Computed values

Calculations on monoclinic NaSi [#15] with DFT (r2SCAN) yield an atomic volume of 24 Å³/atom. As measured, it has a volume of 24.23 Å³/atom (293 K, diffraction).

With DFT (r2SCAN), we obtain for orthorhombic Lu3AlO6 [#36] a formation energy of -3.7 eV atom⁻¹.

Calculations on hexagonal TaCoOs [#194] with DFT (r2SCAN) yield a formation energy of the most stable exchange antisite pair of 1.28 eV.

With the study of doping limits (r2SCAN, against HSE06's band edges), we obtain for cubic Er2Ti2O7 [#227] a Fermi-level limit for hole doping, measured upward from the top of the valence band of 1.58 eV.

With the study of a defect (r2SCAN, against HSE06's band edges, with one trapped carrier's self-interaction removed), we obtain for silver on the magnesium site (Ag_Mg) in wurtzite-derived Mg2PN3 a ΔE_f of the defect at midgap under optimal growth conditions for its formation of 1.89 eV.

With r2SCAN+rVV10, we obtain for orthorhombic ScTeSe [#63] an atomic volume of 26 Å³/atom.

With DFT (r2SCAN), we obtain for a boron interstitial defect (B_i) in hexagonal MoRu7 [#187] a binding energy of an extra boron atom to the host lattice of -0.35 eV, a relaxation volume of one B interstitial of 8.3 Å³ and a M_tot(host cell + one B atom) − M_tot(host cell) of 0.00 μ_B.

Calculations on triclinic Sr6BeSi6O18 [#1] with DFT (r2SCAN) yield a volumetric mass density of 3.72 g/cc and a cohesive energy of 6.10 eV atom⁻¹.

Calculations on tetragonal Y4AgS2 [#139] with DFT (r2SCAN) yield an atomic volume of 24 Å³/atom.

With DFT (r2SCAN), we obtain for tetragonal Ca3YPt4 (101) [#139] a surface energy of 1.0 J/m2.

With DFT (r2SCAN), we obtain for tetragonal In2AsP [#115] a volumetric mass density of 5.14 g/cc, an energy relative to competing phases of 6 meV atom⁻¹ and a cohesive energy of 3.14 eV atom⁻¹.

With r2SCAN (on a learned potential's structures, which DFT didn't relax again where its forces were small, with any size correction from that potential's own relaxations), we obtain for orthorhombic CsTaB2O6 [#31] a 3D O vacancy migration barrier of 2.26 eV.